1. BaSr2TaN3 (Amm2): HSE06 hybrid DFT mass density 6.004 g/cm³, average nearest-neighbor distance 2.255 Å, a-axis length 5.685 Å, b 9.186 Å, cell parameter along the c axis 11.34 Å, avg. distance from Sr to its 4 NNs 2.782 Å
2. LuBiO₄ (I4₁/a): HSE06 hybrid DFT mass density 9.742 g/cm³, average nearest-neighbor distance 2.054 Å, a-axis length 5.259 Å, cell parameter along the c axis 11.04 Å, avg. distance from Bi to its 4 NNs 2.009 Å
3. Na₄SiCN₄ (C2/m): GGA-PBEsol mass density 2.193 g/cm³, average nearest-neighbor distance 1.808 Å, a-axis length 11.43 Å, b 4.995 Å, cell parameter along the c axis 5.022 Å, angle between the a and c axes of the conventional cell 96.32 degrees
4. LiMnCl₃ (R3̄): GGA-PBEsol mass density 2.827 g/cm³, average nearest-neighbor distance 2.470 Å, a-axis length 6.289 Å, cell parameter along the c axis 17.31 Å, avg. distance from Li to its 6 NNs 2.565 Å
5. RuGa₂ (Fddd): HSE06 hybrid DFT mass density 9.527 g/cm³, average nearest-neighbor distance 2.556 Å, a-axis length 4.727 Å, b 8.173 Å, cell parameter along the c axis 8.682 Å, avg. distance from Ga to its 10 NNs 2.663 Å; vs expt.: a = 8.19, c = 8.712 Å (orthorhombic TiSi2 type, ceramic, powder XRD, on the paper's own axes)
6. CuAuO₂ (P2₁/m): rev-vdW-DF2 mass density 9.133 g/cm³, average nearest-neighbor distance 1.946 Å, a-axis length 5.936 Å, b 2.961 Å, cell parameter along the c axis 12.22 Å, angle between the a and c axes of the conventional cell 97.86 degrees
7. Si₂GeO₆ (Ima2): r2SCAN meta-GGA mass density 3.091 g/cm³, average nearest-neighbor distance 1.626 Å, a-axis length 9.105 Å, b 4.863 Å, cell parameter along the c axis 10.91 Å, avg. distance from Si to its 4 NNs 1.614 Å
8. Sr3MgCd3La (I4/mmm): r2SCAN meta-GGA mass density 4.835 g/cm³, average nearest-neighbor distance 3.448 Å, a-axis length 5.711 Å, cell parameter along the c axis 32.15 Å, avg. distance from Mg to its 8 NNs 3.498 Å, avg. distance from Cd to its 8 NNs 3.491 Å
9. Cd₄ZnHgS₄Se₂ (Cm): GGA-PBEsol mass density 5.546 g/cm³, average nearest-neighbor distance 2.463 Å, a-axis length 7.167 Å, b 12.37 Å, cell parameter along the c axis 6.769 Å, angle between the a and c axes of the conventional cell 90.10 degrees
10. PbAtI (Cm): r2SCAN+rVV10 mass density 6.925 g/cm³, average nearest-neighbor distance 3.262 Å, a-axis length 29.79 Å, b 4.584 Å, cell parameter along the c axis 7.930 Å, angle between the a and c axes of the conventional cell 105.4 degrees
11. ordered Al₀.₅In₀.₅ (Pmma): GGA-PBEsol mass density 5.531 g/cm³, average nearest-neighbor distance 3.019 Å, avg. distance from Al to its 12 NNs 3.102 Å, avg. distance from In to its 12 NNs 3.120 Å
12. ordered SnCdSTe₀.₂₅Se₀.₇₅ (Fmm2): r2SCAN meta-GGA mass density 5.938 g/cm³, average nearest-neighbor distance 2.761 Å, a-axis length 8.209 Å, b 11.63 Å, cell parameter along the c axis 16.60 Å, avg. distance from Se to its 6 NNs 2.935 Å
13. Ti₃NbAl₁₂ (Im3̄m): r2SCAN meta-GGA mass density 3.750 g/cm³, average nearest-neighbor distance 2.786 Å, a-axis length 7.917 Å, avg. distance from Ti to its 12 NNs 2.794 Å, avg. distance from Nb to its 12 NNs 2.814 Å
14. Mn₃Cr₄Fe₃CoSi₅ (R3m): r2SCAN meta-GGA (remark: doubtful) mass density 6.573 g/cm³, average nearest-neighbor distance 2.426 Å, a-axis length 8.079 Å, cell parameter along the c axis 9.919 Å, avg. distance from Cr to its 14 NNs 2.641 Å, avg. distance from Co to its 14 NNs 2.646 Å
15. YAgIn (P6̄2m): GGA-PBEsol mass density 7.684 g/cm³, average nearest-neighbor distance 2.909 Å, a-axis length 7.646 Å, cell parameter along the c axis 3.990 Å, avg. distance from Y to its 11 NNs 3.213 Å
16. Zn₁₂Sb₅As₃O₂₄ (P1): GGA-PBEsol mass density 4.750 g/cm³, average nearest-neighbor distance 1.902 Å, a-axis length 5.245 Å, b 8.311 Å, cell parameter along the c axis 16.24 Å, avg. distance from As to its 3 NNs 1.794 Å
17. Cr₂CoNi₅ (I4/mmm): GGA-PBEsol (remark: doubtful) mass density 8.923 g/cm³, average nearest-neighbor distance 2.456 Å, a-axis length 4.912 Å, cell parameter along the c axis 7.040 Å, avg. distance from Ni to its 12 NNs 2.467 Å, avg. distance from Co to its 12 NNs 2.467 Å
18. NaSi₃Ge₃ (Cmc2₁): GGA-PBEsol mass density 3.822 g/cm³, average nearest-neighbor distance 2.519 Å, a-axis length 4.233 Å, b 10.77 Å, cell parameter along the c axis 12.40 Å, avg. distance from Si to its 4 NNs 2.421 Å
19. Sc3RhNi2Si3 (Amm2): r2SCAN meta-GGA mass density 5.387 g/cm³, average nearest-neighbor distance 2.534 Å, a-axis length 3.880 Å, b 10.87 Å, cell parameter along the c axis 6.425 Å, avg. distance from Si to its 9 NNs 2.603 Å
20. Fe₂PdMnCo₅ (Cm): GGA-PBEsol (remark: doubtful) mass density 9.496 g/cm³, average nearest-neighbor distance 2.437 Å, a-axis length 7.880 Å, b 3.532 Å, cell parameter along the c axis 7.512 Å, angle between the a and c axes of the conventional cell 108.3 degrees
21. Al₃In₃P₂As₃Sb (Pmm2): r2SCAN meta-GGA mass density 4.511 g/cm³, average nearest-neighbor distance 2.492 Å, a-axis length 4.162 Å, b 12.53 Å, cell parameter along the c axis 5.888 Å, avg. distance from In to its 4 NNs 2.627 Å
22. K₂LiRhF₆ (Fm3̄m): GGA-PBEsol mass density 3.891 g/cm³, average nearest-neighbor distance 2.155 Å, a-axis length 8.018 Å, avg. distance from K to its 12 NNs 2.835 Å
23. TiWMo₂Se₄Te₄ (Cm): r2SCAN+D3(BJ) mass density 7.443 g/cm³, average nearest-neighbor distance 2.593 Å, a-axis length 27.59 Å, b 3.453 Å, cell parameter along the c axis 5.995 Å, angle between the a and c axes of the conventional cell 102.5 degrees
24. Li₄Ge₂S₃O₃ (P1): r2SCAN meta-GGA mass density 3.018 g/cm³, average nearest-neighbor distance 1.952 Å, a-axis length 5.788 Å, b 5.800 Å, cell parameter along the c axis 6.221 Å, avg. distance from O to its 4 NNs 1.982 Å